Simulation summary

Ir2AgAuSn8 (#139) / HSE06 / V/N 23.1 Å^3/atom
c-boron phosphide, -2.4% uniaxial strain along [001] / PET-OMAD-S (machine-learned potential) / V/N 11.4 Å^3/atom; vs measured: unstrained BP (F-43m): volume 11.68 Å³/atom (diffraction)